According to MACE-MPA-0 (machine-learned potential), Sn<sub>4</sub>Pd<sub>4</sub>TiZr<sub>3</sub> [P-43m, no. 215] has an incompressibility of 112 GPa.
At the PBE level, the (110) surface of Al2CoCu [P4/mmm] (8.0 Å film) shows a work function φ of 4.70 eV.
According to PBEsol, the (11-20) surface of MgScGaO4 [R3m] (4.9 Å film) has an average nearest-neighbor distance of 1.930 Å, a distance between the top and bottom atomic planes of the slab of 3.522 Å and a shortest nearest-neighbor distance of 1.856 Å.
At the HSE06@PBE level, the (110) tin diselenide surface [I-42d, no. 122] (film thickness 8.2 Å) shows a computed energy band gap of 2.01 eV. When bulk SnSe2 (1T layered hexagonal (trigonal), P-3m1) is measured, the band gap is 1.0 eV (optical absorption).
At the PET-OMat-S (machine-learned potential) level, cubic Laves phase lanthanum dialuminide shows a volume per atom of 22.6 Å3/atom.
At the PBEsol level, the (11-20) Al<sub>2</sub>NP surface [R3m, no. 160] (film thickness 7.0 Å) shows a computed minimum direct band gap of 1.314 eV.
At the r2SCAN level, the (11-20) Ga<sub>2</sub>CS surface [R3m, no. 160] (film thickness 10.5 Å) shows a computed energy band gap of 1.31 eV.
At the PBEsol level, the (100) iron(II) tantalate surface [P4<sub>2</sub>/mnm, no. 136] (film thickness 4.8 Å) shows a largest local spin magnetic moment μ<sub>spin</sub> of 3.470 μ_B.
At the PBE level, LaLi<sub>3</sub>PSb [P3m1, no. 156] shows a cell parameter a of 4.441 Å and a unit cell dimension c of 7.187 Å.
According to PBE, substitutional Hg on the Al site (Hg<sub>Al</sub>) in chalcopyrite silver aluminum selenide (1 out of 8) has a cell parameter a of 6.017 Å, a unit cell dimension c of 11.36 Å, an avg. dopant–NN distance (4 neighbors) of 2.673 Å and a change in average atomic volume of 1.756 %.
According to PBE, the (10-10) SnGe surface [P-3m1, no. 164] (3.8 Å slab, dangling bonds saturated with H) has an EA of 4.21 eV.
At the AM05 level, MoVN<sub>2</sub> [P-3m1, no. 164] shows a D(E) averaged from about 0.4 eV below to about 0.4 eV above E<sub>F</sub> of 0.470 states/eV per atom.